First-principles data

At the Boltzmann equation in the hybrid HSE06, with Ge's mass set to 28.1 level, rhombohedral Mg4GeSi [R-3m, #166] (temperature: 300, mass of: Ge, mass: 28.1) shows a proportion of lattice thermal conductivity due to interband phonon tunnelling at 300 K (Boltzmann transport, HSE06, modified mass for one element) of 2.65 %, a relative contribution of four-phonon processes to the scattering of heat-carrying modes at 300 K, from the HSE06 Boltzmann transport equation with the atomic mass of one element modified of 8.0 %, a median mean free path for heat conduction at 300 K from the phonon Boltzmann equation with HSE06 and a modified mass for one element of 23.8 nm, a κ_lat(300 K) along the a axis from the BTE with HSE06 force constants and mass substitution on one element of 10.41 W m-1 K-1, a lattice thermal conductivity along the b axis at 300 K from the Boltzmann transport equation in HSE06 with the atomic mass of one element changed of 10.41 W m-1 K-1 and a c-axis κL at 300 K (HSE06, phonon BTE, one element's mass modified) of 10.48 W m-1 K-1. At the r2SCAN level, trigonal Fe2Ni9Sb [P-3m1, #164] shows a maximum local magnetic moment of 3.26 μ_B, a Js of 0.98 T, a modulus of the electron spin polarization P(EF) of 51 % and an E(lowest non-FM order) − E(FM) of 17 meV per magnetic atom. According to r2SCAN, the (0 0 1) surface plane of orthorhombic MoGe2 (molybdenum digermanide) [Pnma, #62] has a WF of 4.73 eV. According to r2SCAN, hexagonal Pd2InGa [P63/mmc, #194] has an rms electron velocity at the Fermi level of 9.62 10⁵ m/s, a plasma frequency along the a axis of 6.73 eV, a plasma frequency ωp along b of 6.73 eV and an ωp (E ∥ c) of 4.24 eV. At the r2SCAN level, orthorhombic GdCoRu [Imma, #74] shows a net magnetization of 1.71 Bohr magnetons per atom. According to r2SCAN, monoclinic Ca3Ag4Al7 [C2/m, #12] has an electron-phonon resistivity at 300 K of 26.8 uOhm cm. According to r2SCAN, the ilmenite-type calcium stannate(10-17) surface has a surface energy of 1.10 J/m^2. According to r2SCAN, tetragonal KSmMo2O8 [I-4, #82] (remark: 4f levels left out) has a calculated Eg^dir of 3.75 eV. At the HSEsol level, monoclinic Cu2CdSnSeS3 [Cm, #8] shows a calculated E_gap of 1.04 eV. At the HSE06 level, orthorhombic NaGd2Se3 [Immm, #71] shows a phonon MFP at 50% of cumulative κL at 300 K from the HSE06 Boltzmann transport equation of 90.8 nm and a four-phonon scattering fraction for heat-carrying phonons at 300 K (BTE, HSE06) of 8.6 %. At the r2SCAN level, tetragonal CaNi2Ge2 [I4/mmm, #139] shows a bulk modulus B of 97 GPa. According to r2SCAN, the triclinic Ag2HgGeSe3S(1 0 1) surface [P1, #1] has a surface energy of 0.27 J/m^2. At the r2SCAN level, the orthorhombic Nd3Pd6Sb5(0 0 1) surface [Pmmn, #59] shows a surface energy of 0.90 J/m^2. According to r2SCAN, orthorhombic Mn3Co3Ga2 [Pmmm, #47] has a density of 7.82 g/cm^3, a decomposition energy (negative if stable) of 41 meV/atom, an E_coh per atom of 3.90 eV per atom and a density of states at the Fermi level of 0.53 per eV per atom. At the HSE06 with spin-orbit coupling level, monoclinic KSbS2 [C2/c, #15] shows a calculated E_gap of 2.13 eV. In experiments on it, the band gap is 1.67 eV (polycrystal, 300 K, database entry flagged as not calculated). According to PBEsol, orthorhombic TiNbO4 [Cmmm, #65] has an E_form of -2.86 eV per atom. At the r2SCAN level, CrVO4-type indium vanadate shows a LTC in the direction of easiest heat flow at 300 K from the phonon Boltzmann equation at the r2SCAN level of 14.90 W m-1 K-1 and a lattice thermal conductivity enhancement on isotopic purification at 300 K (r2SCAN) of 0.13 %. According to r2SCAN, orthorhombic BaLu2O4 [Pnma, #62] has a mean atomic volume of 14.9 Å3/atom. According to Slack's formula on r2SCAN+U's elastic constants, monoclinic HfV2O6 [C2/m, #12] has a lattice thermal conductivity at 300 K from the Slack model of 4.32 W m-1 K-1. At the Boltzmann equation in r2SCAN level, trigonal GaSiO3 [P-31m, #162] shows a fractional contribution of intermode tunnelling to κph at T = 300 K from the phonon Boltzmann equation in r2SCAN of 1.00 %, a κph anisotropy ratio (max/min, 300 K, r2SCAN-BTE) of 1.66, a lattice thermal conductivity along the least conductive direction at 300 K (BTE, r2SCAN) of 30.01 W m-1 K-1, a r2SCAN BTE mode-averaged phonon linewidth normalized by frequency at 300 K of 0.70 % and an avg. lattice thermal conductivity (LTC) at 300 K with the r2SCAN meta-GGA of 43.1 W m-1 K-1. At the r2SCAN, from the optical spectrum level, ScAl2B6 [P6/mmm] shows a plasma frequency of the Drude term of 5.92 eV. According to r2SCAN with the coupling to phonons, rhombohedral Li3Sc5S8 [R-3m, #166] has a Sommerfeld constant γ from r2SCAN of 11.59 mJ/(mol K²). According to optB86b-vdW, Y2CH2 [P-3m1] has a density of 4.63 g/cm^3, a decomposition energy (negative if stable) of 2 meV/atom and a density of states at the Fermi level of 0.09 per eV per atom. At the r2SCAN level, the (001) surface of BaRh2B2 [I4/mmm] shows a WF of 2.10 eV.